{"formula": "Ti5Te4", "sg": "#87", "xc": "r²SCAN", "volume [Å³/atom]": 21.7, "experiment": "volume = 21.65 Å³/atom (diffraction)"}
{"formula": "MgO: MgO with 2 B and 1 H added, and 3 Mg removed, in charge state −2, structure ae6e55", "xc": "r²SCAN", "energy from the start [eV]": 0.08}